| formula | space group | system | method | remark | calculated electronic band gap [eV] | measured |
|---|---|---|---|---|---|---|
| Pb₂NbO₂(SeO₃)₂Cl | P2₁, No. 4 | structure from r2SCAN relaxation | PBE0 | - | 4.3 | Pb2NbO2(SeO3)2Cl (monoclinic): band gap = 3.67 eV |
| pyrochlore Cd₂Re₂O₇ | - | - | revPBE+D3 | - | 0.0 | band gap = 0 eV (pyrochlore, a metal, no gap) |
| rock-salt KI | - | - | r²SCAN+rVV10 | - | 4.6 | band gap = 6.2 eV (B1 (NaCl-type)) |
| BaIn₂O₄ (barium indium oxide) | P2₁/c, No. 14 | structure from r2SCAN relaxation | evGW0 | - | 3.3 | band gap = 2.8 eV (monoclinic, powder, diffuse reflectance) |
| Ba₃Ho₂P₄S₁₆ | Pbcn, No. 60 | - | B3LYP | 4f levels left out | 3.9 | - |
| Sr-åkermanite (Sr2MgSi2O7) | P-421m | - | r²SCAN+rVV10 | - | 5.2 | optical gap = 7.29 eV (powder, 10 K, host exciton peak in synchrotron VUV excitation spectrum) |
| Ag7PbP3S12 | P21/c | - | AM05 | - | 1.7 | Ag7PbP3S12 (monoclinic): band gap = 2.09 eV |
| Magnéli phase Ti₄O₇ | - | - | r2SCAN meta-GGA | - | 0.4 | Ti4O7 (phase not stated): optical gap = 0.25 eV (low-temperature phase, approximate, optical absorption onset) |
| TiOCl | Pmmn, No. 59 | - | B3LYP | it relaxed far from the starting structure | 2.6 | band gap = 1.8 eV |
| cubic perovskite CsCaCl₃ | Pm3̄m, No. 221 | - | r²SCAN0 | - | 7.9 | - |
| GdN (gadolinium nitride) | Fm3̄m, No. 225 | - | PBE+D3 | - | 0.0 | GdN (Fm-3m): band gap = 0.95 eV (film, 95 nm, optical absorption) |
| skutterudite CoAs₃ | Im3̄, No. 204 | - | r²SCANh | - | 0.6 | band gap = 0.25 eV (skutterudite, approximate) |
| orthorhombic GeS | Pnma | on the r2SCAN+rVV10 structure | G₀W₀@HSE06 | - | 1.9 | band gap = 1.59 eV (single crystal, room-temperature absorption) |
| Sn₂Ta₂O₇ (tin tantalum oxide) | Fd3̄m, No. 227 | structure from r2SCAN relaxation | HISS | - | 2.7 | - |
| CsYTe3O8 | R-3 | - | HSE06 hybrid DFT | - | 4.7 | - |
| livingstonite HgSb₄S₈ | - | - | HSE06+D3 | - | 1.7 | band gap = 1.6 eV (295 K, p-type) |
| KIO4 | I41/a | - | HSE06 hybrid DFT | - | 4.6 | - |
| TlAgTe₂ (thallium silver telluride) | I4̄m2, No. 119 | - | PBE0 | - | 0.0 | TlAgTe2 (phase not stated): band gap = 0.6 eV |
| KSi₂P₃ | C2/c, No. 15 | - | HSEsol | - | 1.6 | - |
| BiTaO4 | Pnna | on the r2SCAN structure | GLLB-SC | - | 5.7 | BiTaO4 (P-1): band gap = 3.06 eV (powder, UV-vis diffuse reflectance) |
| Dy2O3 | Ia-3 | on the r2SCAN structure | PBEsol with ACBN0's U's | 4f levels left out | 6.3 | band gap = 4.9 eV |
| β-Nb₃Br₈ | - | - | PBE0 | - | 1.9 | optical gap = 0.37 eV (layer-dimerized low-temperature phase, single crystal, FTIR transmission spectroscopy) |
| Bi₂Hg₃S₂Cl₈ | C2/m, No. 12 | lattice parameters and atomic positions from r2SCAN+rVV10 | HSE06 hybrid DFT | - | 4.0 | optical gap = 3.26 eV (at an unstated temperature, by optical measurement) |
| Ba₈Sn₄S₁₅ (barium tin sulfide) | Pca2₁, No. 29 | lattice parameters and atomic positions from r2SCAN+rVV10 | r²SCAN0 | - | 3.7 | band gap = 2.31 eV (orthorhombic) |